Computed values

| formula | symmetry | functional | remark | volume per atom [Å³/atom] | experiment |
|---|---|---|---|---|---|
| Mn2Hf3S8 | C2/m | DFT-HSE06 | doubtful: two programs disagree under PBEsol | 22 | - |
| monoclinic Y$_{2}$ZnGe | C2/m | PET-OMat-S (machine-learned potential) | - | 23 | - |
| orthorhombic Ag$_{2}$CdSiS$_{2}$Te$_{2}$ | Fmm2 | DFT-HSE06 | - | 27 | - |
| rock-salt PuSe | - | DFT-r2SCAN | - | 26 | volume = 24.05 Å³/atom (diffraction) |